Computed values

compound & space group & functional & calculated VBM–CBM gap [eV] & lab value \\
\hline
hexagonal Ga$_2$TeSe & P$\bar{6}$m2, no. 187 & G0W0 with spin-orbit coupling & 1.1 & GaTe0.5Se0.5 (alloy, monoclinic, C2/m): band gap = 1.8 eV (nanostructure, photoluminescence) \\